First-principles data

crystal & space group & system & functional & remark & result \\
\hline
tetragonal zinc platinum oxide (ZnPtO$_2$) & P4$_2$/mmc, no. 131 & - & DFT (r2SCAN) & - & formation energy per atom -0.98 eV/atom \\
monoclinic sodium zirconium tin telluride (Na$_2$ZrSnTe$_4$) & P2/c, no. 13 & (121) face & r²SCAN+rVV10 & - & γ$_{surf}$ 0.35 J/m^2 \\
tetragonal potassium sodium silicide (KNaSi$_2$) & I4$_1$/acd, no. 142 & - & DFT (r2SCAN) & - & r2SCAN-calculated ε$_{inf}$ 7.68 \\
monoclinic Ba$_2$LuBO$_2$N$_2$ & C2/m, no. 12 & (110) face & DFT (r2SCAN) & - & γ$_{surf}$ 0.93 J/m^2 \\
rhombohedral Lu$_2$HgSe$_2$S$_2$ & R$\bar{3}$m, no. 166 & (0001) face & DD-RSH-CAM, as a correction to r²SCAN+rVV10 & the crystal distorts in a learned potential & IP (DD-RSH-CAM) 7.59 eV; electron affinity χ calculated with DD-RSH-CAM 5.06 eV \\
monoclinic Mg$_{24}$IrMo$_6$ReN$_{32}$ & Cm, no. 8 & - & r²SCANh & - & theoretical electronic band gap E$_g$ with SOC included 1.24 eV; theoretical density 4.05 g cm⁻³; energy above the convex hull of competing phases 37 meV atom⁻¹ \\
monoclinic calcium tantalum oxide (Ca$_4$Ta$_2$O$_9$) & P2$_1$/c, no. 14 & ion: Mn2+ & a hybrid's calculation of manganese's light (HSE06 ΔSCF on r²SCAN+U's structure, scaled to measurement) & - & luminescence energy of divalent manganese 1.89 eV \\
monoclinic SbP$_2$ & P2/m, no. 10 & - & r²SCAN+rVV10 & - & formation energy per atom 0.08 eV/atom \\